First-principles data

Experiment gives MnCO3 (R-3c) a highest zone-centre phonon of 1414 cm⁻¹ (single crystal, Raman).
Q: What does MACE-MPA-0 (machine-learned potential) give for calcite-type MnCO3 (remark: without LO-TO splitting)?
A: The highest zone-center phonon is 1335 cm-1.